DFT results

Formula & Symmetry & Case & Functional & Remark & Result & observed \\
\hline
ZrCo3B2 & P6/mmm & - & PBE & - & average DOS within approximately ±0.2 eV of the Fermi level 0.540 states/eV per atom & - \\
CdZn$_{3}$SeTe$_{3}$ & P3m1 & 1.5 GPa & PBEsol & - & volume change -2.821 % & - \\
Sc$_{2}$YAlO$_{6}$ & P$\bar{6}$m2 & - & PBEsol & - & calculated E$_{g}$ (direct) 3.462 eV & - \\
Cd$_{3}$VRhO$_{6}$ & P$\bar{1}$ & - & PBE+U & - & atomic volume 13 Å³ per atom & - \\
trigonal selenium & P3$_{2}$21 & biaxially strained by +2% in the (0001) plane & HSE06@PBE & - & calculated E$_{g}$ (direct) 1.330 eV & unstrained Se (P3221): smallest direct gap = 1.95 eV (at an unstated temperature) \\
8H-SiC & P63mc & +0.75% biaxial strain in the (0001) plane & HSE06@PBE & - & calculated E$_{g}$ (direct) 3.898 eV & unstrained SiC (3C, F-43m): smallest direct gap = 5.8 eV (X5v-X1c critical point transition, assigned with band calculation, reflectivity) \\
BiSbSe$_{3}$ & - & 2D slab & PBEsol & - & EA 5.0 eV & - \\
ordered Hf$_{0.5}$Zr$_{0.5}$Cl$_{4}$ & P2 & - & HSE06@PBE & - & calculated E$_{g}$ (direct) 5.221 eV & - \\
W3N8 & Cmmm & +0.5% biaxial strain in the (100) plane & PBE & - & lattice parameter a 6.647 Å; b-axis length 10.46 Å; cell length c 3.922 Å; density 8.081 g cm⁻³; average nearest-neighbour interatomic distance 1.973 Å; minimum first-shell distance around W 1.961 Å & - \\
PbHfTa2Se8 & Cm & - & PBE & - & calculated bandgap energy 0.3 eV & - \\
Pb$_{2}$SbNbO$_{6}$ & Amm2 & biaxially strained by -1.2% in the (001) plane & HSE06@PBE & - & calculated E$_{g}$ (direct) 0.965 eV & - \\
PbCdSSe & Pmm2 & - & PBE0@PBE & - & calculated E$_{g}$ (direct) 2.582 eV & - \\
cubic BaVO$_{3}$ & - & - & PW91 & - & net magnetization 0.1 Bohr magnetons per atom & - \\
Hf$_{3}$Ti$_{3}$N$_{4}$O$_{6}$ & Cm & - & PBE & doubtful: it includes the strain energy of another functional's geometry & E$_{f}$ -2.6 eV per atom & - \\
HfMo2ReS8 & No. 156 & -4.5% uniaxial strain along [0001], other dimensions held & LDA & - & net magnetization 0.0 Bohr magnetons per atom & - \\
MgAs$_{2}$O$_{6}$ & Cmmm & - & MACE-MPA-0 (machine-learned potential) & without LO-TO splitting & highest Γ-point phonon frequency 764 cm⁻¹ & - \\